First-principles data

| compound | space group | case | theory | remark | result | measured |
|---|---|---|---|---|---|---|
| ordered ZnSe₀.₅Te₀.₅ | Pm, No. 6 | -2.25% isotropic strain within the (001) plane | PBE | - | theoretical E_g 1.2 eV | unstrained ZnSe0.5Te0.5 (alloy, F-43m): band gap 2.3 eV |
| ordered Ge₂.₅Sn₀.₅N₄ | Pm, No. 6 | - | PBE | - | electron effective mass m* 0.20 mₑ | - |
| CoCu | P-3m1 | - | MACE-MPA-0 (machine-learned potential) | - | average volume per atom 11 Å³/atom | - |
| RbNbO₃ (rubidium niobate) | P4mm, No. 99 | using the KNbO₃ cell parameters | PBE | - | avg. NN distance r_NN 2.103 angstrom; average Rb-site bond length (12 nearest neighbors) 2.877 angstrom | - |
| cristobalite-type boron arsenate | - | -3% isotropic strain within the (001) plane | HSE06@PBE | - | theoretical E_g 6.4 eV | - |
| δ-titanium(III) nitride | - | +3% isotropic strain within the (110) plane | PET-OMAD-S (machine-learned potential) | without LO-TO splitting | highest phonon wavenumber at q = 0 (without LO–TO splitting) 519 1/cm | - |
| WPt₃ | I4/mmm, No. 139 | -2.25% (001) biaxial strain, out-of-plane dimension fixed | r2SCAN | without LO-TO splitting | highest phonon wavenumber at q = 0 (without LO–TO splitting) 210 1/cm | - |
| CdCu₃SnSiO₈ | R3m, No. 160 | - | PBEsol | doubtful: the gap is so narrow that the bands may be inverted | m_h* (harmonic average over directions) 1.863 mₑ | - |
| MgZnPI | P3m1 | at 8 GPa | r2SCAN | - | m_h* (harmonic average over directions) 0.645 mₑ | - |
| RbSrInP₂ | P4̄m2, No. 115 | - | PET-MAD-S 1.6 (machine-learned potential) | - | frequency of the lowest Γ-point optical mode (negative values denote imaginary frequencies) 39.96 1/cm | - |
| Ta₂O₅ (ditantalum pentoxide) | Pbam, No. 55 | - | HSE06@PBE | - | theoretical E_g 4.8 eV | Ta2O5 (phase not stated): band gap 4.2 eV (300 K) |
| LaRu₃SiSb | P6̄m2, No. 187 | uniaxially strained by -0.8% along [11̄00] | PET-OMAD-S (machine-learned potential) | - | average volume per atom 18 Å³/atom | - |
| elpasolite caesium silver indium chloride | - | - | PBEsol | - | a 10.38 angstrom; crystal density 4.160 g/cm^3; avg. NN distance r_NN 2.773 angstrom | a = 10.47 Å (cubic double perovskite (elpasolite), 300 K, powder XRD) |
| MgMn₅S₃Se₃ | P3m1, No. 156 | - | SevenNet-0 (machine-learned potential) | - | bulk modulus 52 GPa | - |
| Si2GeSn | P-4m2 | +1.2% biaxial strain in the (001) plane | GFN1-xTB (tight binding) | - | frequency of the lowest Γ-point optical mode (negative values denote imaginary frequencies) 44.14 1/cm | - |
| CaLa₂NbO₆ | P2₁/c, No. 14 | - | PBEsol | - | average Nb-site bond length (6 nearest neighbors) 2.039 angstrom | - |
| Mg₂ZnHgSTe₃ | Pmm2, No. 25 | - | PBEsol | - | average volume per atom 29 Å³/atom | - |
| LaYS₃ (lanthanum yttrium sulfide) | P3m1, No. 156 | uniaxially strained by +0.5% along [112̄0] | HSE06@PBE | - | theoretical E_g 3.1 eV | unstrained LaYS3 (P21/m): band gap 2.0 eV (at an unstated temperature) |
| CaMgMnO₄ | Fmm2, No. 42 | - | SevenNet-0 (machine-learned potential) | - | average volume per atom 11 Å³/atom | - |
| Ga₂AlN₃ | R3, No. 146 | - | AM05 | - | theoretical direct band gap 2.540 eV | Ga2AlN3 (alloy, P63mc): band gap 4.09 eV (film, photoluminescence peak) |
| wurtzite gallium(III) antimonide | - | - | r2SCAN | without LO-TO splitting | highest phonon wavenumber at q = 0 (without LO–TO splitting) 227 1/cm | GaSb (zinc blende, F-43m): highest zone-centre phonon 225.6 cm⁻¹ (Raman scattering) |
| bismuthinite (Bi2S3) | Pnma | - | PBE+D3(BJ) | - | crystal density 7.033 g/cm^3; avg. NN distance r_NN 2.689 angstrom; a 11.14 angstrom; lattice parameter b 3.978 angstrom; lattice parameter c 10.96 angstrom; average first-shell bond length around the S site 2.718 angstrom | density 6.82 g/cm³, a = 11.316, b = 3.971, c = 11.178 Å (diffraction, on the paper's own axes) |
| In2ScBN4 | Cm | - | MACE-MPA-0 (machine-learned potential) | - | ΔE_f -0.3 eV per atom | - |
| Ag₅InBiO₆ | P312, No. 149 | - | PBEsol | - | D(E) averaged from about 0.4 eV below to about 0.4 eV above E_F 0.167 states/eV per atom | - |
| NbPBr | P3m1, No. 156 | - | rev-vdW-DF2 | - | average volume per atom 22 Å³/atom | - |
| Ge₇SeTe₆ | R3, No. 146 | -1.2% isotropic strain within the (0001) plane | r2SCAN | - | strain-induced change in total energy 2.243 meV/atom; mean in-plane stress σ_∥ (positive = tensile) -1.054 GPa | - |
| Sr3AlNbO7 | I4mm | - | MACE-MPA-0 (machine-learned potential) | - | bulk modulus 108 GPa | - |
| PdNiSi2 | Pmc21 | - | r2SCAN | doubtful: it includes the strain energy of another functional's geometry | ΔE_f -0.5 eV per atom | - |
| B1 sodium bromide | - | +0.75% isotropic strain within the (111) plane | HSE06 | - | theoretical E_g 5.1 eV | unstrained NaBr (Fm-3m): band gap 7.4 eV |
| Zr₂HfC₃ | P3̄m1, No. 164 | - | r2SCAN+rVV10 | doubtful: it includes the strain energy of another functional's geometry | ΔE_f -1.1 eV per atom | - |
| NbWO₄ | Cmmm, No. 65 | -2.4% isotropic strain within the (001) plane | LDA | - | D(E) averaged from about 0.2 eV below to about 0.2 eV above E_F 0.502 states/eV per atom | - |
| CuPt-ordered InP₀.₅As₀.₅ | R3m, No. 160 | uniaxially strained by +1% along [0001] | PBEsol | - | a 4.221 angstrom; lattice parameter c 20.95 angstrom; crystal density 5.171 g/cm^3; avg. NN distance r_NN 2.577 angstrom; shortest P nearest-neighbour distance 2.560 angstrom; largest P–ligand distance in the first coordination shell 2.575 angstrom | - |